B1 lanthanum monotelluride by PBEsol => ρ_calc 6.780 g/cm³, average nearest-neighbor distance 3.196 angstrom, lattice constant a 6.391 angstrom, ⟨d⟩ from the Te site to its 6 NNs 3.196 angstrom; vs measured: density = 6.68 g/cm³ (cubic, theoretical density), a = 6.429 Å (NaCl type)
tetragonal Hf₂CuAl in P4/mmm by PBEsol => ρ_calc 10.83 g/cm³, average nearest-neighbor distance 2.820 angstrom, lattice constant a 2.988 angstrom, lattice parameter c 7.681 angstrom, ⟨d⟩ from the Hf site to its 12 NNs 2.900 angstrom
tetragonal RhPtAgAl₃ in P4mm by PBEsol => ρ_calc 9.325 g/cm³, average nearest-neighbor distance 2.620 angstrom, lattice constant a 3.054 angstrom, lattice parameter c 9.293 angstrom, ⟨d⟩ from the Ag site to its 8 NNs 2.759 angstrom
tetragonal MoAl₂ in P4/mmm by PBEsol => ρ_calc 4.437 g/cm³, average nearest-neighbor distance 2.645 angstrom, lattice constant a 4.523 angstrom, lattice parameter c 2.742 angstrom, ⟨d⟩ from the Mo site to its 10 NNs 2.664 angstrom
cubic Sr₄SeO₃ in Pm3̄m by PBEsol => ρ_calc 4.744 g/cm³, average nearest-neighbor distance 2.754 angstrom, lattice constant a 5.508 angstrom, average nearest-neighbor distance around O (CN = 6) 2.754 angstrom, average nearest-neighbor distance around Se (CN = 6) 2.754 angstrom
cubic MgPb₃S₄ in Pm3̄m by r²SCAN => ρ_calc 6.457 g/cm³, average nearest-neighbor distance 2.920 angstrom, lattice constant a 5.839 angstrom, average nearest-neighbor distance around Pb (CN = 6) 2.920 angstrom, average nearest-neighbor distance around Mg (CN = 6) 2.920 angstrom
cubic scandium nitride, -1.2% biaxial strain in the (001) plane by r²SCAN => ρ_calc 4.380 g/cm³, average nearest-neighbor distance 2.222 angstrom, shortest N–neighbor distance in the first coordination shell 2.222 angstrom, longest N–neighbour distance in the first coordination sphere 2.264 angstrom, lattice strain perpendicular to the (001) planes 0.657 %; vs measured: unstrained ScN (Fm-3m): density = 4.298 g/cm³ (X-ray)
tetragonal Mg₂HgSeTe₂ in I4̄m2 by PBEsol => ρ_calc 5.179 g/cm³, average nearest-neighbor distance 2.697 angstrom, lattice constant a 4.500 angstrom, lattice parameter c 18.47 angstrom, ⟨d⟩ from the Mg site to its 4 NNs 2.691 angstrom
LiAlSi in F-43m, -2% biaxial strain in the (110) plane by PBEsol => ρ_calc 2.057 g/cm³, average nearest-neighbor distance 2.517 angstrom, shortest Li–neighbor distance in the first coordination shell 2.521 angstrom, longest Li–neighbour distance in the first coordination sphere 2.546 angstrom, lattice strain perpendicular to the (110) planes 0.836 %
hcp yttrium in P6₃/mmc by PBEsol => ρ_calc 4.721 g/cm³, average nearest-neighbor distance 3.482 angstrom, lattice constant a 3.593 angstrom, lattice parameter c 5.593 angstrom, ⟨d⟩ from the Y site to its 12 NNs 3.538 angstrom; vs measured: density = 4.47 g/cm³, a = 3.65, c = 5.741 Å (hcp, 298 K)
cubic perovskite cesium calcium bromide by PBEsol => ρ_calc 3.826 g/cm³, average nearest-neighbor distance 3.052 angstrom, lattice constant a 5.637 angstrom, ⟨d⟩ from the Br site to its 2 NNs 2.818 angstrom; vs measured: a = 5.69 Å; CsCaBr3 (Pm-3m): density = 3.72 g/cm³ (Eu2+-doped)
RbYTe2 in R-3m by PBEsol => ρ_calc 4.964 g/cm³, average nearest-neighbor distance 3.203 angstrom, lattice constant a 4.443 angstrom, lattice parameter c 25.22 angstrom, ⟨d⟩ from the Rb site to its 6 NNs 3.588 angstrom